Simulation summary

CsNa2LaI6 (R3) | r2SCAN+D3(BJ) (remark: doubtful: it includes the strain energy of another functional's geometry) | formation energy from the elements -1.85 eV atom⁻¹
Ca2AlIn3O8 (Pm) | DFT-PBEsol | bulk modulus B_0 123 GPa
Ga2In2SSe3 (R3m, No. 160) | BEEF-vdW | calculated lowest direct bandgap 0.590 eV
CuAu3 (Pm-3m, No. 221), uniaxial strain ε = -3% along [111] | DFT-HSE06 (remark: doubtful) | mean density of states in a window of roughly ±0.2 eV centred on E_F 0.246 states/eV per atom | mean carrier speed at the Fermi energy 10.68 10⁵ m/s | E_strained − E_unstrained 4.130 meV atom⁻¹
SrTe (strontium monotelluride) (Pm-3m, No. 221), using the BaTe cell parameters | DFT-HSE06 | calculated VBM–CBM gap 1.23 eV [experimental value: unstrained SrTe (Fm-3m): smallest direct gap 3.6 eV (optical spectroscopy)]
HfZnN2 (I4_1/amd, No. 141) | MVS | CBM effective mass 0.39 m₀
In5GaSb6 (P31m) | DFT-PBEsol | formation energy from the elements -0.07 eV atom⁻¹
omega-columbium | EAM (force field) | V/N 18.5 Å^3/atom [experimental value: Nb (Im-3m): volume 18.07 Å³/atom (diffraction)]